Calculated properties

Mg4VN4 (P-43m, No. 215)
functional: WC
magnetization M: 0.11 Bohr magnetons per atom

tiemannite (HgSe), +1.2% equibiaxial strain in (001)
functional: DFT-LDA
remark: without LO-TO splitting
highest optical phonon frequency at Γ: 137 1/cm
expt.: unstrained HgSe (F-43m): highest zone-centre phonon 133 cm⁻¹ (90 K, Raman scattering)

rock-salt HfN (Fm-3m)
functional: SevenNet-l3i5 (machine-learned potential)
volume per atom: 11.7 A^3/atom
expt.: volume 11.53 Å³/atom (diffraction)

β-Ag2Te, -0.75% equibiaxial strain in (001)
functional: r2SCAN meta-GGA
a-axis lattice constant: 7.942 Å
b-axis lattice constant: 4.464 Å
c: 9.100 Å
calculated density: 8.301 g/cm^3
⟨d_NN⟩: 2.865 Å
d_min(Te–first shell): 2.871 Å
expt.: Ag2Te (monoclinic beta phase, P21/c): a = 8.162, b = 4.467, c = 8.973 Å (P21/c setting, on the paper's own axes); unstrained Ag2Te (hessite, P21/c): density 8.5 g/cm³

Sn2GeSiO8 (P2/m, No. 10), +1.5% equibiaxial strain in (001)
functional: DFT (PBE)
direction-averaged hole mass m_h (harmonic mean): 1.560 m₀

Al2NP (R3m, No. 160), -1% equibiaxial strain in (11-20)
functional: PET-OMat-S+D3(BJ) (machine-learned potential)
strain energy: 2.327 meV per atom
mean biaxial stress (tension positive): -2.608 GPa

ZrTiCl8 (P2)
functional: PBE+D3(BJ)
bulk modulus B: 12 GPa

SiGe (P2_1/m, No. 11), +1% equibiaxial strain in (001)
functional: Tersoff (force field)
remark: without LO-TO splitting
highest optical phonon frequency at Γ: 508 1/cm
expt.: Si0.5Ge0.5 (diamond-type random alloy, Fd-3m): highest zone-centre phonon 490 cm⁻¹ (film, 300 K, Raman scattering)

ZrWMo2Se2Te6 (Pm, No. 6), under 2 GPa pressure
functional: rev-vdW-DF2
a-axis lattice constant: 6.113 Å
b-axis lattice constant: 3.475 Å
c: 13.57 Å
calculated density: 8.010 g/cm^3
⟨d_NN⟩: 2.663 Å
d_min(W–first shell): 2.567 Å

V2O5, freestanding sheet
functional: DFT (PBE)
computed direct gap E_g,dir: 2.365 eV

orthorhombic-II HfO2, (100)-plane biaxial strain: -2.25%, cell clamped out of plane
functional: PET-MAD-S 1.6 (machine-learned potential)
strain energy: 19.36 meV per atom
mean biaxial stress (tension positive): -14.99 GPa

ZnGeN2 (P-6m2, No. 187)
functional: PBEsol+D3(BJ)
volume per atom: 12.3 A^3/atom
expt.: ZnGeN2 (Pna21): volume 11.40 Å³/atom (diffraction)

Re2S3Se (P3m1)
functional: rev-vdW-DF2
magnetization M: 0.03 Bohr magnetons per atom

gamma-Si3N4 (Fd-3m, No. 227), +0.5% equibiaxial strain in (001)
functional: PET-OMat-S (machine-learned potential)
strain energy: 0.750 meV per atom
mean biaxial stress (tension positive): 2.819 GPa

Sb2S3, freestanding sheet
functional: DFT-LDA
computed direct gap E_g,dir: 1.206 eV

MgLa2P2Te (P-6m2)
functional: DFT (PBE)
calculated density: 3.954 g/cm^3
⟨d_NN⟩: 2.718 Å
a-axis lattice constant: 4.565 Å
c: 11.44 Å
avg. NN distance at the Mg site (2 neighbors): 2.375 Å

HgZnS2 (P3m1, No. 156)
functional: Stillinger-Weber (force field)
lowest zone-center optical phonon frequency (negative if imaginary): 74.55 1/cm

AlTaCl8 (P2)
functional: HSE03
computed direct gap E_g,dir: 3.656 eV

Ce (P6_3/mmc, No. 194)
functional: DFT (PBEsol)
remark: doubtful
density of states within about 0.4 eV of the Fermi energy: 3.175 states/eV per atom

Ru5Ni (P-6m2)
functional: DFT (PBEsol)
density of states within about 0.2 eV of the Fermi energy: 0.956 states/eV per atom

stannite Cu2CoSiS4, +0.8% equibiaxial strain in (001)
functional: optB88-vdW
magnetization M: 0.00 Bohr magnetons per atom

MgSnO3 (R3c, No. 161)
functional: DFT (PBEsol)
remark: without LO-TO splitting
highest optical phonon frequency at Γ: 667 1/cm

SiSn (P6_3mc, No. 186)
functional: optB88-vdW
lowest zone-center optical phonon frequency (negative if imaginary): 46.16 1/cm

Li2MgPb (P63/mmc), -2.4% biaxial strain in the (10-10) plane
functional: DFT (PBEsol)
computed bandgap energy: 0.00 eV

In2AlNAs2 (Imm2, No. 44), [001], [010] shear strain component = +1.2%
functional: DFT-LDA
density of states within about 0.2 eV of the Fermi energy: 0.095 states/eV per atom
strain energy: 0.389 meV per atom
shear stress τ: 0.491 GPa

Pb4SnTe5 (I4/mmm)
functional: DFT (PBE)
remark: without LO-TO splitting
highest optical phonon frequency at Γ: 106 1/cm

Ti2PdNiSi2 (P2_1/m, No. 11)
functional: PET-OMat-S (machine-learned potential)
Voigt–Reuss–Hill shear modulus: 82.69 GPa
VRH-averaged elastic modulus E: 212.6 GPa

rutile GeO2 (P42/mnm), at 5 GPa
functional: DFT-LDA
computed bandgap energy: 1.77 eV
expt.: GeO2 (rutile, P42/mnm) at ambient pressure: band gap 4.68 eV

PbGeO3 (Pm-3m)
functional: DFT-LDA
a-axis lattice constant: 3.808 Å
calculated density: 9.858 g/cm^3
⟨d_NN⟩: 2.062 Å
expt.: PbGeO3 (phase not stated): density 6.54 g/cm³ (single crystal)

GaP (R-3m, No. 166), (0001)-plane biaxial strain: +1.5%, cell clamped out of plane
functional: GW (G0W0 from PBE)
computed direct gap E_g,dir: 1.727 eV
expt.: unstrained GaP (F-43m): smallest direct gap 2.76 eV (300 K)

Fe3Co5 (Pmm2)
functional: DFT (PBEsol)
remark: doubtful
formation energy from the elements: 0.07 eV per atom

YTaO4 (P-4m2), at 12 GPa
functional: AM05
volume per atom: 10.7 A^3/atom
expt.: YTaO4 (P2/c) at ambient pressure: volume 12.25 Å³/atom (diffraction)